Calculations on strontium thioindate (Cccm, orthorhombic) with GGA-PBE yield a longest S–X distance (X = first-shell neighbor) of 2.576 Å.
Calculations on BaAg2SnS4 (I222) (+6.75% shear strain between [100] and [010]) with CHGNet 0.3.0 (machine-learned potential) yield a strain energy Es of 3.736 meV atom⁻¹ and a shear stress σs of 0.638 GPa.
Calculations on Ni6PtFe (Pmm2, orthorhombic) with TPSS yield a computed band gap of 0.00 eV.
With rev-vdW-DF2, we obtain for Pd4HfTe5Se5 (P3m1, trigonal) an average volume per atom of 23.3 Å³/atom.
Calculations on Ba2PCl (R-3m, rhombohedral) (+3% axial strain in the [1-100] direction) with DFT-LDA yield a strain energy Es of 4.205 meV atom⁻¹ and a uniaxial tensile stress (negative in compression) of 1.440 GPa.
With GGA-PBE, we obtain for orthorhombic tridymite (SiO2) (C2221) a unit-cell parameter a of 5.046 Å, a lattice constant b of 8.925 Å, a c of 8.380 Å, a density ρ of 2.115 g/cc and a ⟨dNN⟩ of 1.620 Å. Measurements on it find a = 5.034, b = 8.755, c = 8.212 Å (diffraction, on the paper's own axes) and a density of 2.26 g/cm³ (α-tridymite).
With CHGNet 0.3.0 (machine-learned potential), we obtain for Ti3CN2 (P-3m1) (+1.5% biaxial strain in the (0001) plane, other dimensions held) a lowest Γ-point phonon frequency excluding acoustic modes (imaginary reported as negative) of 101.2 cm-1.
Calculations on HgNd2SiO6 (P4/mmm, tetragonal) with MACE-MPA-0 (machine-learned potential) yield an enthalpy of formation of -2.18 eV atom⁻¹.
Calculations on Mo3ReS8 (Imm2) (at 2 GPa) with GFN1-xTB (tight binding) (remark: doubtful: it relaxed to a cell whose proportions differ from the given one's by over 8%) yield an electronic DOS in a window of about ±0.4 eV centered on the Fermi energy of 0.228 states/eV per atom.
Calculations on Pb3C2Ge (P3m1, trigonal) (at 2 GPa) with MACE-MPA-0 (machine-learned potential) yield an average volume per atom of 22.0 Å³/atom.
Calculations on Al3Hf3C5 (P63/mmc, hexagonal) (-1% (0001) biaxial strain) with PET-OMAD-S (machine-learned potential) yield a strain energy Es of 3.540 meV atom⁻¹ and an average in-plane stress (σxx + σyy)/2 (tensile > 0) of -4.880 GPa.
With GGA-PBE, we obtain for Zn2MgO3 (P3m1, trigonal) (at 12 GPa) a conduction-band effective mass of 0.23 m₀.
With HSE06@PBE, we obtain for In4Te2SeS (Cm) a computed band gap of 0.82 eV.
Calculations on ordered HgS0.2Se0.6Te0.2 (Imm2, orthorhombic) with HSE yield a computed band gap of 0.00 eV.
With PET-OMat-S (machine-learned potential), we obtain for tetragonal perovskite lead titanium oxide (+2% (001) biaxial strain) a strain energy Es of 5.208 meV atom⁻¹ and an average in-plane stress (σxx + σyy)/2 (tensile > 0) of 2.719 GPa.
Calculations on β1-trinickel silicide with GGA-PBEsol yield a Poisson's ratio (Voigt–Reuss–Hill average) of 0.288, a polycrystalline P-wave velocity of 6.961 km s⁻¹, a polycrystalline transverse sound velocity of 3.799 km s⁻¹ and a Debye temperature from elastic wave velocities of 578.4 K.
Calculations on rock-salt SnS (Fm-3m) with DFT-LDA yield a K0 of 65 GPa. Measurements on SnS (Pnma) find a bulk modulus of 36.6 GPa (synchrotron powder XRD under pressure).
With GGA-PBE, we obtain for Zn5MgO6 (Cm, monoclinic) (-0.75% (001) biaxial strain) a conduction-band effective mass of 0.18 m₀.
Calculations on PbBF4I (F-43m, cubic) with GGA-PBE yield an orientationally averaged electronic relative permittivity εr,∞ of 4.692, a mean long-wavelength refractive index of 2.166 and a Δn (ne − no) of 0.000.
With r²SCAN, we obtain for Nb4Ta2HfN7 (Cm, monoclinic) (+1% (001) biaxial strain) an electronic DOS in a window of about ±0.4 eV centered on the Fermi energy of 0.339 states/eV per atom, a strain energy Es of 3.118 meV atom⁻¹ and an average in-plane stress (σxx + σyy)/2 (tensile > 0) of 4.606 GPa.
With GGA-PBE, we obtain for Hf9Re4Fe (P63/mmc) a unit-cell parameter a of 8.553 Å and a c of 8.474 Å.
With GGA-PBE, we obtain for Fe4TbCa6Sb13 (P4/m, tetragonal) an average volume per atom of 24.6 Å³/atom.
With GGA-PBE, we obtain for Ag8LuCsSb4 (C2/m, monoclinic) an average distance from the Cs site to its 12 nearest neighbors of 3.625 Å.
Calculations on ordered Sc0.5In0.5N (P4/mmm, tetragonal) (uniaxial [001] strain of +1%, laterally clamped) with DFT-LDA yield a ⟨dNN⟩ of 2.253 Å, a shortest N nearest-neighbour distance of 2.253 Å and a longest N–X distance (X = first-shell neighbor) of 2.303 Å.
With GGA-PBE, we obtain for α-LiSiNO (-2.4% axial strain in the [010] direction) a unit-cell parameter a of 5.258 Å, a lattice constant b of 6.257 Å, a c of 4.805 Å, a density ρ of 2.732 g/cc, a ⟨dNN⟩ of 1.718 Å and a shortest N nearest-neighbour distance of 1.764 Å. As measured, LiSiNO (Pca21) has a = 5.199, b = 6.389, c = 4.74 Å (on the paper's own axes).
With HSE06@PBE, we obtain for Ca4PBiO (I4mm, tetragonal) (-0.5% (100) biaxial strain) a computed direct band gap of 2.042 eV.
With DFT-LDA, we obtain for Ge2C (Fd-3m, cubic) a computed band gap of 0.00 eV.
Calculations on Ge3Zn5O8 (Pm, monoclinic) with HSE06@PBE yield a computed band gap of 2.40 eV.
Calculations on AlGaNAs (P3m1, trigonal) (shear strain of +1.5% between the [0001] and [1-100] directions) with PET-OMAD-S (machine-learned potential) yield a strain energy Es of 0.453 meV atom⁻¹ and a shear stress σs of 0.571 GPa.
Calculations on MgKP (P4/nmm, tetragonal) (-4.5% (110) biaxial strain) with r²SCAN yield a static relative permittivity of 9.6.
Calculations on magnesium metasilicate (Imm2, orthorhombic) (input structure: Imm2) with HSE06@PBE yield a computed band gap of 6.55 eV. Experimentally, MgSiO3 (enstatite, Pbca) has a band gap of 8.8 eV (300 K, normal-incidence specular reflectance).
With PBE+U, we obtain for Cu2LaGdGe4 (Immm, orthorhombic) an average volume per atom of 19.7 Å³/atom.